Calculated properties

Compound & Symmetry & Theory & Volume per atom [A^3/atom] & expt. \\
\hline
cubic HgMg3S4 & P-43m & r2SCAN+rVV10 & 23.2 & - \\
tetragonal BiRh23Nb8 & P4/mmm & DFT (r2SCAN) & 14.8 & - \\
triclinic Sn7Ge16RuO48 & P1 & DFT (r2SCAN) & 13.2 & - \\
ScCuPb & P63mc & DFT (r2SCAN) & 20.0 & - \\
hexagonal Fe4TmB & P6/mmm & DFT (r2SCAN) & 12.8 & - \\
CaLaPt2 & Amm2 & DFT (r2SCAN) & 24.0 & - \\
orthorhombic ZnMnO5As & Pnma & r2SCAN+U & 12.7 & - \\
cubic Be32Se31S & P-43m & DFT (r2SCAN) & 17.1 & - \\
rhombohedral Al24ZnCa15O52 & R3m & DFT (r2SCAN) & 14.6 & - \\
Cu2HgSiSe2S2 & C2 & DFT (r2SCAN) & 20.7 & - \\
Pb3Fe2Te2O12 & Cc & hybrid DFT (HSE06) & 13.6 & - \\
PmMg2Ir & Cmcm & DFT (r2SCAN) & 22.2 & - \\
tetradymite (Bi2Te2S) & R-3m & vdW-DF-cx & 31.0 & volume 32.48 Å³/atom (diffraction) \\
tetragonal Te & I4/mmm & r2SCAN+D4 & 35.1 & Te (P3121): volume 34.00 Å³/atom (diffraction) \\
Pd13Sn9 & P3121 & DFT (r2SCAN) & 17.7 & - \\
hexagonal SnIrEr & P-62m & DFT (r2SCAN) & 20.6 & - \\